compound  space group  system  functional  remark  result  lab value
CrSb₂  Pnn2  ε_[010] = -1.2%, uniaxial  GGA-PBEsol  -  density of states within about 0.4 eV of the Fermi level 0.368 states/eV per atom; largest spin moment on one atom 2.452 μB; energy relative to the unstrained cell 1.429 meV/atom; uniaxial stress, positive in tension -1.739 GPa  unstrained CrSb2 (marcasite, Pnnm): ordered moment 1.94 μB (for Cr, neutron diffraction)
CoFe₂O₄  Fd3̄m  under biaxial strain of +1.5% in the (001) plane, other dimensions fixed  GGA-PBE  -  density of states within about 0.4 eV of the Fermi level 0.731 states/eV per atom; spin polarisation near the Fermi level -95.02 %; largest spin moment on one atom 2.211 μB  -
Ti₄Nb₄Si₅Ge₃  Pm  -  revTPSS  -  density of states within about 0.4 eV of the Fermi level 0.534 states/eV per atom  -
CrMoN₂  Cm  +1.2% equibiaxial strain in (100)  GGA-PBEsol  doubtful: the cells may differ in a second way, such as a distortion that only some of them made, so their differences needn't come from the stated change  density of states within about 0.4 eV of the Fermi level 0.545 states/eV per atom; energy relative to the unstrained cell 4.489 meV/atom  -
W₃SnS₄Te₄  P3m1  -  LDA  -  density of states within about 0.4 eV of the Fermi level 0.196 states/eV per atom  -
GaAlBP₃  P6₃mc  -  r²SCAN+D3(BJ)  -  density of states within about 0.4 eV of the Fermi level 0.314 states/eV per atom  -
ZrTaAl₄  Imma  -  GGA-PBE  -  density of states within about 0.4 eV of the Fermi level 0.434 states/eV per atom  -
ordered Hf₀.₇₅Ti₀.₂₅W₂  R3m  ε_[0001] = +1.6%, uniaxial  WC  -  density of states within about 0.4 eV of the Fermi level 0.482 states/eV per atom  -